Calculated properties

Formula  Symmetry  System  experiment  Method  Remark  Result
Ta5Ge3  I4/mcm  uniaxial strain ∥ [110]: +1%  -  GGA-PBE  -  volume 16.9 Å³ per atom
white tin (elemental tin)  -  -  volume 27.06 Å³/atom (298 K, diffraction)  SevenNet-l3i5 (machine-learned potential)  -  volume 28.4 Å³ per atom
Sb2Se2Te  R-3m  -2% biaxial strain in the (0001) plane  unstrained Sb2Se2Te (R3m): volume 28.79 Å³/atom (diffraction)  PBE+D3(BJ)  -  volume 27.3 Å³ per atom
AuCu2  I4/mmm  -  -  GGA-PBEsol  -  lattice constant a 3.045 Å; lattice constant c 8.588 Å; density 13.51 g/cm³; mean distance to the nearest neighbour 2.535 Å; shortest distance from Cu to its first shell of neighbours 2.483 Å
Cu2AsF  P-4m2  -  -  PW91  -  density of states within about 0.2 eV of the Fermi level 0.237 states/eV per atom; mean Fermi velocity 6.941 10⁵ m/s
α-germanium(IV) nitride  -  ε_biax = +2% in the (0001) plane, all other strains zero  -  DFT-LDA  -  computed smallest direct gap 1.874 eV
ordered Hf0.75Ti0.25O2  P-43m  -  -  r²SCAN  -  computed band gap 3.91 eV
Ge3In2O6  I4/mmm  -  -  r²SCAN  -  lowest optical phonon at the zone centre (negative if imaginary) -203.3 cm⁻¹
NaPb  Pm-3m  -  -  GGA-PBE  doubtful: it includes the strain energy of another functional's geometry  energy relative to the P4/mmm structure 8.65 meV/atom
GeSb2S4  I-4m2  lattice parameters set to GeSb2Se4 values  -  GGA-PBEsol  -  mean distance to the nearest neighbour 2.751 Å; mean distance from the S site to its first shell of neighbours 2.804 Å
CrCuSeTe  P3m1  +1.6% uniaxial deformation along [0001], cell otherwise fixed  -  GGA-PBEsol  -  mean distance to the nearest neighbour 2.640 Å; shortest distance from Te to its first shell of neighbours 2.719 Å; longest distance from Te to its first shell of neighbours 2.725 Å
Mn2PBr  Cm  uniaxial strain ∥ [100]: -2%  -  PET-OMat-S (machine-learned potential)  doubtful: it relaxed to a cell whose proportions differ from the given one's by over 8%  energy relative to the unstrained cell 1.270 meV/atom; uniaxial stress, positive in tension -1.186 GPa
Ba3Ti2ZrO9  Cmmm  ε_biax = -2.4% in the (001) plane, all other strains zero  -  r²SCAN  -  mean distance to the nearest neighbour 2.123 Å; shortest distance from Ti to its first shell of neighbours 1.920 Å; longest distance from Ti to its first shell of neighbours 2.045 Å
rock-salt scandium monosulphide  Fm-3m  -1.5% equibiaxial strain in (110)  unstrained ScS (Fm-3m): band gap 0 eV (a metal, no gap)  BLYP  -  computed band gap 0.00 eV
NbSnTe4  P3m1  -0.75% biaxial strain in the (0001) plane  -  rVV10  -  strain normal to the (0001) plane 0.598 %
Pb2ZrNbO6  P4mm  +1.2% equibiaxial strain in (001)  -  GGA-PBEsol  -  volume 14.1 Å³ per atom
hcp yttrium  -  -1.2% equibiaxial strain in (0001)  unstrained Y (P63/mmc): volume 33.18 Å³/atom (diffraction)  GGA-PBE  -  volume 32.4 Å³ per atom
Co2Pd2SiGe  Pm  lattice parameters set to Co2Ni2SiGe values  -  vdW-DF-cx  -  density of states within about 0.4 eV of the Fermi level 0.623 states/eV per atom
Si2COS  Cc  uniaxial strain ∥ [010]: -0.8%  -  PBE0@PBE  -  computed smallest direct gap 4.644 eV
K2BiAsSnS6  P3  -  -  PET-OMat-S (machine-learned potential)  -  volume 27.8 Å³ per atom
W6MoN7  Cm  -  -  GGA-PBE  -  lattice constant a 7.628 Å; lattice constant b 2.867 Å; lattice constant c 13.21 Å; density 14.91 g/cm³; mean distance to the nearest neighbour 2.179 Å; β of the conventional cell 90.56 °
ordered Al0.25In0.75P  P-43m  -  Al0.25In0.75P (alloy, P63mc): band gap 2.05 eV (nanostructure, 300 K, cathodoluminescence)  PBE0  -  computed band gap 2.88 eV
Ga2AlN2Sb  P3m1  -  -  GGA-PBEsol  -  density 5.588 g/cm³; mean distance to the nearest neighbour 2.056 Å; lattice constant a 3.127 Å; lattice constant c 11.10 Å; mean distance from the N site to its 4 nearest neighbours 1.924 Å
GeSi5  P2/m  at 3 GPa  -  r²SCAN  -  volume 19.9 Å³ per atom